Simulation summary

## orthorhombic LuGaO$_{3}$, (100) face, 8.3 Å film
HISS results
calculated smallest direct gap: 4.851 eV

## gallium aluminum nitride Ga$_{3}$AlN$_{4}$ in Cm
r2SCAN meta-GGA results
calculated band gap: 2.87 eV
experimental value: Al0.25Ga0.75N (alloy, amorphous): optical gap 4.1 eV (film, from transmission cutoff near 300 nm, UV-visible transmission)

## hexagonal InN
DFT (PBEsol) results
volume: 15.4 Å³ per atom
experimental value: volume 15.39 Å³/atom (diffraction)

## iron copper oxide FeCuO in P4/nmm
optPBE-vdW results
remark: not the ground state; doubtful: it includes the strain energy of another functional's geometry
formation energy: -0.53 eV per atom

## SrAg$_{2}$Al$_{5}$ intermetallic in Immm, Cd incorporated on the Ag sublattice, 1 in 8
r2SCAN meta-GGA results
substitution energy: 0.62 eV

## IrCo2Al in P4/mmm, (110) surface, 7.4 Å film
HSE06 hybrid DFT results
work function: 4.38 eV

## SrPtZn intermetallic in P$\bar{6}$m2
DFT (PBEsol) results
elastic constant C13: 41.50 GPa
elastic constant C33: 67.09 GPa
elastic constant C44: 27.37 GPa
Poisson's ratio (Hill average): 0.337
longitudinal speed of sound in a polycrystal: 3.413 km/s
transverse speed of sound in a polycrystal: 1.694 km/s

## Al2In2AsSb3 in C2
DFT (PBEsol) results
formation energy: -0.14 eV per atom

## Sr$_{5}$Zn$_{6}$ intermetallic in Cmmm, neutral Zn-site vacancy (site 3 of 3), 33-atom cell, Sr-rich
r2SCAN+SOC results
remark: doubtful: it includes the strain energy of another functional's geometry
formation energy: 0.40 eV

## BeO in F-43m, (110) surface, 5.4 Å film
HISS results
remark: doubtful: it includes the strain energy of another functional's geometry
surface energy: 1.59 J/m²

## Zr$_{2}$TiAl intermetallic in Fm$\bar{3}$m, (110) face, 4.8 Å film
r2SCAN+SOC results
magnetic moment: 0.99 μB per atom

## barium nickel oxide Ba$_{3}$NiO$_{5}$ in I4/mcm, F incorporated on the O sublattice (next to 6 Ba), 1 in 20
HSE06 hybrid DFT results
density of states within about 0.4 eV of the Fermi level: 0.147 states/eV per atom
spin polarisation near the Fermi level: -85.82 %
net spin moment of the cell: 15 μB
largest spin moment on one atom: 2.057 μB

## Co5Pt4 in I4/mmm, (100) surface, 7.8 Å film
r2SCAN meta-GGA results
mean distance to the nearest neighbour: 2.449 Å
distance between the film's outermost nuclei: 6.724 Å
shortest distance between two atoms: 2.349 Å

## NbMo$_{3}$S$_{2}$Se$_{6}$ in P$\bar{6}$m2, As incorporated on the Se sublattice (site 3 of 3), 1 in 18
PET-MAD-S 1.6 (machine-learned potential) results
remark: doubtful: it includes the strain energy of another functional's geometry
substitution energy: 1.09 eV

## zircon-type BiVO$_{4}$, P incorporated on the Bi sublattice, 1 in 6
r2SCAN meta-GGA results
lattice constant a: 7.309 Å
lattice constant c: 6.482 Å
mean distance from the doped site to its 8 nearest neighbours: 2.502 Å
change in volume per atom: 0.682 %

## Mo$_{2}$S$_{3}$Se in Pmc2$_{1}$
HSE06+D3 results
calculated smallest direct gap: 2.002 eV

## TiCoAl intermetallic in I4mm, (100) face, 8.5 Å film
HISS results
work function: 3.71 eV

## cadmium zinc oxide CdZnO$_{2}$ in P2, Y incorporated on the Zn sublattice (site 2 of 2), 1 in 6
PET-OMAD-S+D3(BJ) (machine-learned potential) results
substitution energy: -4.39 eV

## CaGa$_{2}$As$_{2}$O$_{7}$ in R32, F incorporated on the O sublattice (2-fold site), 1 in 21
r2SCANh results
calculated widest gap near the Fermi level: 3.874 eV
calculated gap between filled and empty levels: 0.667 eV
net spin moment of the cell: 1 μB
largest spin moment on one atom: 0.053 μB

## Tl$_{2}$O$_{2}$ClBr in Pmm2
HSE06+D3 results
calculated smallest direct gap: 1.935 eV

## Ta$_{2}$CrFe intermetallic in Fm$\bar{3}$m, Ni incorporated on the Fe sublattice, 1 in 8
DFT (PBEsol) results
substitution energy: 0.53 eV

## Pt$_{2}$Al$_{3}$ intermetallic in P$\bar{3}$m1, Y incorporated on the Pt sublattice, 1 in 12
SCAN+rVV10 results
density of states within about 0.4 eV of the Fermi level: 0.204 states/eV per atom

## Mg$_{4}$SnSiO$_{8}$ in P3m1, neutral Mg-site vacancy (site 2 of 2), 42-atom cell
GW (G0W0@r2SCAN) results
calculated widest gap near the Fermi level: 3.230 eV
calculated gap between filled and empty levels: 0.992 eV

## AuCu$_{2}$In intermetallic in I$\bar{4}$m2
DFT (PBEsol) results
density of states within about 0.4 eV of the Fermi level: 0.292 states/eV per atom